DFT results

CrB-type zirconium monosilicide | r²SCAN | elastic constant (C11) 234 GPa | elastic constant (C12) 68.5 GPa | elastic constant (C13) 121 GPa | elastic constant (C22) 339 GPa | elastic constant (C23) 67.7 GPa | elastic constant (C33) 263 GPa
Dy12Re5C15 (space group P-62m) | r²SCAN | elastic constant (C11) 279 GPa | elastic constant (C12) 95.1 GPa | elastic constant (C13) 56.5 GPa | elastic constant (C33) 278 GPa | elastic constant (C44) 50.6 GPa
Ba3Al2Ge2 (space group Immm) | r²SCAN | elastic constant (C11) 88.9 GPa | elastic constant (C12) 14.0 GPa | elastic constant (C13) 17.7 GPa | elastic constant (C22) 66.7 GPa | elastic constant (C23) 23.3 GPa | elastic constant (C33) 61.5 GPa
SrY₄S₅ (space group C2/m, No. 12) | r²SCAN | elastic constant (C11) 133 GPa | elastic constant (C12) 74.3 GPa | elastic constant (C13) 50.4 GPa | elastic constant (C22) 150 GPa | elastic constant (C23) 36.2 GPa | elastic constant (C33) 162 GPa
Ag₅S₂F (space group Cm, No. 8) | r²SCAN | elastic constant (C44) 8.6 GPa | elastic constant (C55) 23.3 GPa | elastic constant (C66) 10.5 GPa | elastic constant (C15) 14.8 GPa | elastic constant (C25) -10.7 GPa | elastic constant (C35) 16.1 GPa
NaSrRhH₆ (space group F4̄3m, No. 216) | r²SCAN | elastic constant (C11) 75.3 GPa | elastic constant (C12) 22.1 GPa | elastic constant (C44) 24.4 GPa
CaFeV(P₂O₇)₂ (space group P1, No. 1) | r2SCAN+U | elastic constant (C45) 11.9 GPa | elastic constant (C46) -2.4 GPa | elastic constant (C56) 3.5 GPa
Ba₂Ag₅Al₅ (space group Amm2, No. 38) | r²SCAN | elastic constant (C44) 29.5 GPa | elastic constant (C55) 46.9 GPa | elastic constant (C66) 35.8 GPa
SrIrAl₄ (space group Pmma, No. 51) | r²SCAN | elastic constant (C44) 66.6 GPa | elastic constant (C55) 33.3 GPa | elastic constant (C66) 78.4 GPa
AgZn₄Ga (space group C2/m, No. 12) | r²SCAN | elastic constant (C46) -2.6 GPa
V₂O₅ (vanadia) (space group Pnma, No. 62) | r2SCAN+rVV10 | elastic constant (C44) 8.3 GPa | elastic constant (C55) 10.7 GPa | elastic constant (C66) 7.6 GPa
alpha-tellurium dioxide (space group P4₁2₁2, No. 92) | r²SCAN | elastic constant (C11) 52.1 GPa | elastic constant (C12) 46.4 GPa | elastic constant (C13) 18.3 GPa | elastic constant (C33) 89.1 GPa | elastic constant (C44) 26.6 GPa | elastic constant (C66) 60.7 GPa; vs experiment: C11 56.12 GPa (tetragonal, single crystal, 298 K), C12 48.6 GPa, C13 21.2 GPa (paratellurite, 298 K), C33 105.1 GPa (paratellurite, single crystal), C44 26.5 GPa (single crystal), C66 66 GPa (paratellurite, single crystal, constant electric field)